Simulation summary

In the lab, CdCu2GeS4 (Pmn21) shows a = 7.705 Å (powder X-ray diffraction, on the paper's own axes). With B3LYP, we obtain for wurtzite-stannite CdCu2GeS4 an a-axis length of 7.856 Å, a b of 6.715 Å and a c lattice constant of 6.427 Å.
Experimentally, HfPdSn (F-43m) has a = 6.299 Å (diffraction). With r²SCAN+D4, we obtain for half-Heusler HfPdSn (F-43m) an a-axis length of 6.311 Å.
When Co2Zr (Fd-3m) is measured, a = 6.954 Å (MgCu2 type (C15), X-ray diffraction). Calculations on C15 Co2Zr (#227) with PBE+D3 yield an a-axis length of 6.822 Å.
Measurements on Nb2Co4O9 (P-3c1) find a = 5.169, c = 14.127 Å (powder, 295 K, X-ray diffraction). Calculations on corundum-type Nb2Co4O9 with revPBE yield an a-axis length of 5.178 Å and a c lattice constant of 14.398 Å.
With PBE+D3, we obtain for cubic RbBH4 (#216) an a-axis length of 6.885 Å.
When InP (F-43m) is measured, a = 5.87 Å (cubic, single crystal). Calculations on ZB InP with LDA yield an a-axis length of 5.826 Å.
Experimentally, NiMnSb (F-43m) has a = 5.915 Å (MgAgAs type). Calculations on half-Heusler NiMnSb (#216) with B3LYP yield an a-axis length of 6.008 Å.
In the lab, InAgTe2 (I-42d) shows a = 6.42, c = 12.59 Å (chalcopyrite, 298 K). Calculations on chalcopyrite InAgTe2 with revPBE yield an a-axis length of 6.647 Å and a c lattice constant of 13.119 Å.
Experiment gives Sn2Ta2O7 (Fd-3m) a = 10.48 Å (pyrochlore). With PBE+D3, we obtain for Sn2Ta2O7 (Fd-3m) an a-axis length of 10.660 Å.
With LAK, we obtain for GdNO5H2 (#4) an a-axis length of 6.333 Å, a b of 3.757 Å, a c lattice constant of 7.710 Å and an interaxial angle β of 97.30 degrees.
With HSE, we obtain for H4B2O4 (#14) an a-axis length of 8.950 Å, a b of 7.657 Å, a c lattice constant of 8.246 Å and an interaxial angle β of 127.26 degrees.
In experiments on Zn4Si2O7(OH)2·H2O (Imm2), a = 8.37, b = 10.722, c = 5.118 Å (orthorhombic hemimorphite, single crystal, single-crystal X-ray diffraction, on the paper's own axes). With HSEsol, we obtain for hemimorphite (Zn4Si2O7(OH)2·H2O) an a-axis length of 8.380 Å, a b of 10.673 Å and a c lattice constant of 5.053 Å.